At the MACE-MPA-0 (machine-learned potential) level, Ga4P2AsSb (R3m) shows an enthalpy of formation of -0.3 eV/atom.

According to MACE-MPA-0 (machine-learned potential), InScZnO4 (R3m) has a compression modulus of 135 GPa.

At the rVV10 level, AuPTeI (Pmc21) shows a D(E) averaged from about 0.4 eV below to about 0.4 eV above EF of 0.436 states/eV per atom.

According to DFT (LDA), a (111) thin film of Au (about 7 Å thick, with copper in place of the outermost gold) has a D(E) averaged from about 0.2 eV below to about 0.2 eV above EF of 0.346 states/eV per atom.

Measurements on In0.5Al0.5N (alloy, wurtzite, P63mc) find an optical gap of 2.56 eV (film, sputtered on sapphire, degenerate n-type 10^20-10^21 cm-3, Burstein-Moss shifted). According to hybrid DFT (HSE06), ordered In0.5Al0.5N (P3m1) has a calculated bandgap energy of 2.0 eV.

At the r²SCAN+rVV10 level, a neutral Sn-on-Ti antisite (Sn_Ti) in L21 TiCo2Sn (supercell size: 32 atoms) shows a total spin moment ms of the cell of 16 Bohr magnetons and a maximum atom-resolved spin moment of 1.247 Bohr magnetons.

At the DFT-PBE level, the (100) facet of Pd4S (P-421c) (10.4 Å thin film) shows a work function φ of 4.8 eV.

According to SevenNet-0 (machine-learned potential), Ti4V4Mn4FeCo3 (I4mm) has a volume per atom of 12 Å³ per atom.

At the DFT-PBE level, a neutral Mg-site vacancy (V_Mg) in MgTa2O6 (Pmn21) (36-atom supercell, referenced to the pure elements) (remark: doubtful: it includes the strain energy of another functional's geometry) shows a formation energy E_f of 7.6 eV.

According to EAM (force field), Pt2AuAg (C2/m) has a compression modulus of 207 GPa.

According to DFT-PBE, a substitutional As impurity at the Se site (As_Se) in Cd2Hg2SeTe3 (P3m1) (1 out of 4) (remark: doubtful) has a total spin moment ms of the cell of 0.341 Bohr magnetons and a maximum atom-resolved spin moment of 0.051 Bohr magnetons.

At the DFT-PBEsol level, the (110) facet of rock salt CdO (10.0 Å thin film) (remark: doubtful) shows a D(E) averaged from about 0.2 eV below to about 0.2 eV above EF of 0.119 states/eV per atom.

At the DFT (r2SCAN) level, a neutral Si-site vacancy (V_Si) (site 4 of 5) in ordered Ge0.5Si2.5N4 (Pm) (28-atom supercell, referenced to the pure elements) shows a formation energy E_f of 11.8 eV.

According to MS2, a substitutional Pb impurity at the Sb site (Pb_Sb) in ZnSb2O4 (P42/mbc) (1 out of 8) has a maximum atom-resolved spin moment of 0.226 Bohr magnetons.

At the DFT (r2SCAN) level, a substitutional Bi impurity at the Ge site (Bi_Ge) (site 1 of 2) in Ge3TiO8 (C2/m) (11.1% Bi doping) shows a maximum atom-resolved spin moment of 0.192 Bohr magnetons.

According to DFT-PBE, Ga2AlAs3 (P3m1) has a volume per atom of 24 Å³ per atom.

According to DFT-PBEsol, the (100) facet of orthorhombic NiGe (Pnma) (5.3 Å thin film) has a mean NN distance of 2.327 Å, a height difference between the highest and lowest nuclei in the film of 4.688 Å and a shortest interatomic distance of 2.293 Å.

Measurements on TaSe2 (P63/mmc) find a work function of 5.5 eV (film, 4 layers, in-situ ultraviolet photoemission). According to rev-vdW-DF2, a two-dimensional (2D) nanosheet of 4Hc-TaSe2 (1 monolayer) has a work function φ of 5.5 eV.

According to r²SCAN+D3(BJ), Na2TaNbO6 (R3) (remark: doubtful) has a hole effective mass mh* harmonically averaged over directions of 2.482 mₑ.

At the rev-vdW-DF2 level, CrPCl (P3m1) shows a volume per atom of 19 Å³ per atom.

At the PET-MAD-S 1.6 (machine-learned potential) level, InAl2P2As (P3m1) shows a minimum optical phonon frequency ω_min at the Γ point (imaginary modes negative) of 60.35 1/cm.

According to DFT-PBE, the (110) facet of Ti2HgSn (Pmmm) (4.8 Å thin film) has a work function φ of 4.2 eV.

According to DFT (LDA), the (100) surface of CaMnSi (P4/nmm) (3.9 Å film) has a D(E) averaged from about 0.2 eV below to about 0.2 eV above EF of 0.987 states/eV per atom, a spin polarization around the Fermi energy of -39.20 % and a maximum atom-resolved spin moment of 2.892 Bohr magnetons.

According to DFT-PBEsol, the (110) facet of Sc2PtZn (Fm-3m) (6.9 Å thin film) has a surface energy per unit area of 1.4 J/m².